First-principles data

Mg2ZrTiO6 [P4/mmm] was studied in PBEsol (remark: doubtful), where its harmonic average of the effective mass of holes over crystal directions equals 1.577 m₀. ScInN2 [R-3m] (-1% (0001) biaxial strain) was studied in GW (G₀W₀@PBE), where its theoretical E_g equals 2.7 eV. Y2Sc2GaN5 [R3m] was studied in PBEsol, where its m_e* equals 0.27 m₀. Within CHGNet 0.3.0+D3(BJ) (machine-learned potential), rhombohedral BaTiO3 [R3m] (-0.8% biaxial strain in the (10-10) plane) is found to have a strain energy E_s of 0.620 meV per atom and an avg. in-plane stress (+ = tension) of -0.778 GPa. BaSrZr2O6 [Amm2] (+2.4% biaxial (100) strain at constant perpendicular cell length) was studied in PBE, where its harmonic average of the effective mass of holes over crystal directions equals 1.504 m₀, its strain energy E_s equals 15.68 meV per atom and its avg. in-plane stress (+ = tension) equals 6.657 GPa. Heusler Ni2MnSn was studied in LDA, where its N(E) within ~0.2 eV of E_F equals 0.703 states/eV per atom, its mean Fermi velocity ⟨v_F⟩ equals 4.035 10⁵ m/s, its spin polarisation near the Fermi level equals -30.40 % and its largest local magnetic moment (spin contribution) equals 3.195 μB. half-Heusler ScNiBi was studied in LDA, where its arithmetic mean of the Voigt and Reuss shear moduli equals 60.75 GPa, its Young's modulus (Voigt–Reuss–Hill average) equals 154.0 GPa, its C11 equals 204.6 GPa, its C12 equals 63.56 GPa and its C44 equals 54.97 GPa. HfRuB [P-62m] was studied in MACE-MPA-0 (machine-learned potential), where its B_0 equals 216 GPa. In experiments on unstrained TiO2 (I41/amd), the volume is 11.36 Å³/atom (diffraction). Within Buckingham (force field), anatase TiO2 [I41/amd] (+0.5% biaxial strain in the (110) plane) is found to have an average volume per atom of 11 Å³/atom. Within optB88-vdW, In2GaAlO6 [P-6m2] (uniaxial [0001] strain of +1.6%) is found to have a harmonic average of the effective mass of holes over crystal directions of 1.931 m₀. Within PBEsol, double perovskite Rb2AgSbCl6 is found to have an average volume per atom of 29 Å³/atom. Within HSE06@PBE, CdZn2O3 [Cm] (uniaxially strained by +3% along [100], zero transverse strain) is found to have a theoretical min. direct gap of 1.704 eV. Within HSE06, a sheet of InSb3Te6 (remark: doubtful) is found to have an electron affinity χ of 4.7 eV. Within PET-OMAD-S (machine-learned potential), Mo3InTe3 [P63/m] (uniaxial [11-20] strain of -1%) is found to have a lowest q = 0 optical phonon frequency ν_opt (minus sign if imaginary) of 37.77 cm^-1. Within r²SCAN, PtCu [Amm2] is found to have a N(E) within ~0.2 eV of E_F of 0.719 states/eV per atom and a mean Fermi velocity ⟨v_F⟩ of 5.033 10⁵ m/s. CdNiO2 [R-3m] was studied in MACE-MPA-0 (machine-learned potential), where its arithmetic mean of the Voigt and Reuss shear moduli equals 80.94 GPa, its Young's modulus (Voigt–Reuss–Hill average) equals 210.5 GPa, its C11 equals 277.3 GPa, its C12 equals 113.8 GPa, its C13 equals 123.8 GPa and its C33 equals 305.2 GPa. RbNaBeF4 [P63] (with the lattice vectors of KNaBeF4) was studied in HSE06@PBE, where its theoretical min. direct gap equals 8.758 eV. Within PBEsol, La2FeAlO6 [I4/m] (remark: doubtful) is found to have a net spin moment of 0.1 Bohr magnetons per atom. Within PBE, Hf2Si6C5Ge3 [P3m1] (remark: doubtful: the average over energy may be far from the value at the Fermi level itself, and can even change the other way) is found to have a N(E) within ~0.4 eV of E_F of 0.240 states/eV per atom. Within PBEsol, α′-Ag3In [Pm-3m] (at 5 GPa) is found to have a mean Fermi velocity ⟨v_F⟩ of 12.59 10⁵ m/s, an isotropically averaged Drude plasma energy of 8.594 eV and an orientation-averaged ρλ product of 8.874 10⁻¹⁶ Ω m². Within PBEsol, NaInI2O6 [Pc] (-1.5% (001) biaxial strain) is found to have a theoretical E_g of 0.7 eV. Within PET-MAD-S 1.6 (machine-learned potential), TaNbC2 [P4/mmm] is found to have a lowest q = 0 optical phonon frequency ν_opt (minus sign if imaginary) of 28.85 cm^-1. MgTiO3 [P4mm] was studied in PBE (remark: doubtful), where its harmonic average of the effective mass of holes over crystal directions equals 1.425 m₀. Experiment gives Li3Bi (Fm-3m) a band gap of 0.7 eV (thermal gap). Within PBE, cubic Li3Bi [Fm-3m] is found to have a theoretical E_g of 0.4 eV.